* rock-salt lead telluride [Fm-3m, #225]: DFT-PBEsol θ_D^el 185.6 K [measured: Debye temperature 176.9 K (from elastic constants, ultrasonic pulse echo)]
* InGa3O6 [Cm], +0.5% biaxial strain in the (001) plane: PET-OMAD-S+D3(BJ) (machine-learned potential) average volume per atom 11.3 A^3/atom
* AuTe2I [Pmma, #51], [001] axis strained uniaxially by +1.5%: PET-MAD-S 1.6 (machine-learned potential) average volume per atom 32.0 A^3/atom [measured: unstrained AuTe2I (Pmma): volume 30.24 Å³/atom (diffraction)]
* hafnium carbide [P63/mmc, #194]: PET-OMat-S (machine-learned potential) average volume per atom 14.9 A^3/atom
* Zr2TiSiO8 [I-4m2, #119]: revPBE calculated electronic band gap 3.51 eV
* fcc cobalt: DFT-PBEsol ρ_calc 9.319 g/cm^3, average nearest-neighbor distance ⟨d_NN⟩ 2.458 angstrom, lattice parameter a 3.476 angstrom, average Co-site bond length (12 nearest neighbors) 2.458 angstrom [measured: density 8.8 g/cm³ (fcc, 298 K), a = 3.55 Å (β, fcc)]
* Ge4SSe2Te [Pm], +0.75% uniaxial strain along [100]: r2SCAN+rVV10 lattice parameter a 4.604 angstrom, unit cell dimension b 3.839 angstrom, c-axis length 11.03 angstrom, ρ_calc 5.179 g/cm^3, average nearest-neighbor distance ⟨d_NN⟩ 2.527 angstrom, shortest center-to-vertex distance in the Se coordination polyhedron 2.553 angstrom
* Cs2BaTiS4 [P-3m1, #164]: RPBE average volume per atom 31.6 A^3/atom
* CaAgAs [P-62m, #189], (0001) in-plane biaxial strain of +1.6%: PET-MAD-S 1.6 (machine-learned potential) (remark: without LO-TO splitting) highest Γ-point phonon frequency 230 cm-1
* In3GaS6 [R3], -1.5% biaxial strain in the (0001) plane: revTPSS CBM effective mass 0.09 m0
* HfZrPtSe6 [P3m1, #156]: PBE+D3(BJ) calculated electronic band gap 0.00 eV
* Mn2SeTe [P-6m2, #187], [0001] axis strained uniaxially by -3.6%: AM05 (remark: doubtful) electronic density of states near the Fermi level (within about 0.2 eV) 0.312 states/eV per atom
* MgMnSe2 [Cm, #8]: PET-OMat-S+D3(BJ) (machine-learned potential) ΔH_f -0.81 eV per atom
* MoIr [R-3m, #166], (0001) in-plane biaxial strain of +3%: DFT-PBE average volume per atom 15.7 A^3/atom [measured: unstrained MoIr (Pmma): volume 14.64 Å³/atom (diffraction)]
* NbP [I41md], +3% uniaxial strain along [001]: DFT-PBE average volume per atom 16.2 A^3/atom
* VRuSi [P-62m, #189]: DFT-PBE ΔH_f -0.48 eV per atom